Calculated properties

W2Co2BAs (Pmn21) by MACE-MPA-0 (machine-learned potential) -> volume per atom 11.7 Å^3/atom
Sn4GeS3Te2 (Cm), neutral Sn vacancy (site 3 of 4), 30-atom cell, from the pure elements by MACE-MPA-0 (machine-learned potential) -> defect formation enthalpy ΔH_f 0.09 eV
FeB-type zirconium monosilicide, (100) slab, 14.0 Å thick layer by GGA-PBEsol (remark: doubtful: it includes the strain energy of another functional's geometry) -> surface energy γ 2.64 J/m2
cadmium indate (CdIn₂O₄) (I4₁/amd), point defect P_O, site fraction 1/16 by GGA-PBEsol (remark: doubtful) -> total magnetization of the cell 0.256 μB, maximum site-projected spin moment 0.076 μB
TiNiSi₂ (Pmmn), (001) slab, 14.5 Å thick layer by GGA-PBEsol -> electronic DOS in a window of about ±0.2 eV centered on the Fermi energy 0.594 states/eV per atom
ScB₂N₃ (C2/m), (100) slab, 15.9 Å thick layer by SevenNet-0 (machine-learned potential) -> surface energy γ 0.46 J/m2
In₄GaAlP₆ (Cm) by HSEsol -> calculated energy band gap 1.57 eV
ordered PbSe₀.₅Te₀.₅ (P1) by PBE0 -> calculated largest energy gap near the Fermi level 1.701 eV, calculated gap between the highest occupied and lowest unoccupied levels 1.701 eV; vs measured: PbSe0.5Te0.5 (alloy, Fm-3m): band gap = 0.3 eV (300 K, optical gap)